DFT results

Calculations on CsTaSe3 (No. 36) with r2SCAN+rVV10 yield a V/N of 30.2 A^3/atom. With r2SCAN+rVV10, we obtain for GeAsTe2I (No. 156) a V/N of 30.0 A^3/atom. Calculations on LiPdTe (P4/nmm) with r²SCAN yield a V/N of 19.5 A^3/atom. With r²SCAN, we obtain for Ti2ReC3 (No. 194) a V/N of 10.0 A^3/atom. Calculations on Ba3Pt2Bi2I (No. 194) with r2SCAN+rVV10 yield a V/N of 34.3 A^3/atom. With r2SCAN+rVV10, we obtain for calcium chlorite (No. 12) a V/N of 16.1 A^3/atom. As measured, Ca(ClO2)2 (Ccce) has a volume of 14.84 Å³/atom (293 K, diffraction). Calculations on K2PtH2 (Fdd2) with r²SCAN yield a V/N of 23.7 A^3/atom. With HSE06, we obtain for PdSiS3 (No. 51) a V/N of 25.9 A^3/atom. Calculations on NaBeSb (P63/mmc) with HSE06 yield a V/N of 23.1 A^3/atom. As measured, it has a volume of 23.10 Å³/atom (diffraction). With PBE, we obtain for ζ′-Au5Sn a V/N of 18.9 A^3/atom. In the lab, it shows a volume of 17.88 Å³/atom (diffraction). Calculations on NaTiO(AsO4) (No. 9) with r²SCAN yield a V/N of 12.1 A^3/atom. Calculations on Ag3Ga (No. 59) with r²SCAN yield a V/N of 16.9 A^3/atom. With r²SCAN, we obtain for CaLu2Co2 (R-3m) a V/N of 25.5 A^3/atom. Calculations on HfHF3 (No. 166) with r²SCAN yield a V/N of 11.1 A^3/atom. With r²SCAN, we obtain for K2Hg3Sn2F12 (No. 12) a V/N of 16.9 A^3/atom. Calculations on Sr2Cu2HfS5 (No. 12) with r²SCAN yield a V/N of 20.6 A^3/atom.